Calculated properties

Calculations on TaGaBa2O6 in P4/mmm, no. 123 ((100) plane strained biaxially by +1.2%) with r2SCAN meta-GGA yield a volume of 13.5 Å³/atom.
With EAM (force field), we obtain for Al4Cu in C2/m, no. 12 (at 10 GPa) a volume of 14.1 Å³/atom.
With MACE-MPA-0 (machine-learned potential), we obtain for Co3IrSi4 in R3, no. 146 a volume of 11.5 Å³/atom.
With WC, we obtain for ordered AlP0.5Sb0.5 in P4/mmm, no. 123 a volume of 20.2 Å³/atom.
With optB88-vdW, we obtain for GeSb2SeTe3 in R3m, no. 160 (uniaxial [11-20] strain of -2.25%) a volume of 31.3 Å³/atom.
Calculations on B2 NbRu with GGA-PBEsol yield a volume of 15.5 Å³/atom. Experiment gives it a volume of 16.14 Å³/atom (diffraction).
With GGA-PBE, we obtain for CaBaPI in Pmm2, no. 25 a volume of 44.9 Å³/atom.
Calculations on Sn4PbSe5 in I4/mmm, no. 139 ((001) plane strained biaxially by -0.8%) with LAK yield a volume of 30.0 Å³/atom.
With r2SCAN meta-GGA, we obtain for L12 FePt3 (remark: not the ground state) a volume of 14.7 Å³/atom. As measured, FePt3 (Pm-3m) has a volume of 14.42 Å³/atom (diffraction).
Calculations on Ge2N2O in Cc (+0.5% uniaxial strain along [010]) with GGA-PBEsol yield a volume of 13.5 Å³/atom. Measurements on unstrained Ge2N2O (Cmc21) find a volume of 13.68 Å³/atom (diffraction).
With GGA-PBEsol, we obtain for Cr3O in P-31c (+1.2% uniaxial strain along [0001]) a volume of 10.0 Å³/atom.
Calculations on ordered W0.5Mo0.5Te2 in P-6m2, no. 187 with DFT-LDA yield a volume of 24.2 Å³/atom.